DFT results

CuZnO2 (P-4m2) by PBE (remark: without LO-TO splitting) → maximum zone-center phonon frequency (no LO-TO splitting) 487 1/cm
delta-MoN (P6_3mc), uniaxial [0001] strain of -1% by WC → DOS near EF (about ±0.4 eV) 0.399 states/eV per atom
TaCu (P4/mmm) by r2SCAN → DOS near EF (about ±0.2 eV) 0.846 states/eV per atom, Fermi-surface average of vF 5.035 10⁵ m/s, modulus of rigidity (Hill average) 56.11 GPa, Hill-averaged Young's modulus 153.2 GPa, single-crystal elastic constant C11 246.2 GPa, single-crystal elastic constant C12 177.2 GPa
Ru3Co2Al5 (P2/m), uniaxial [100] strain of +1.5% by PW91 → DOS near EF (about ±0.2 eV) 0.613 states/eV per atom
Ru5Pt3Ag2 (Cmmm), -3% uniaxial strain along [100] by PBE → distance from platinum to the furthest atom in its first coordination sphere 2.852 angstrom, strain averaged over the two transverse directions 1.150 %
InP by PBE → average volume per atom 26 Å³/atom; vs expt.: volume 25.27 Å³/atom (diffraction)
MnFePt6 (P4/mmm) by PBEsol → average volume per atom 14 Å³/atom
NbPtSe4 (P2/m) by LDA → DOS near EF (about ±0.2 eV) 0.617 states/eV per atom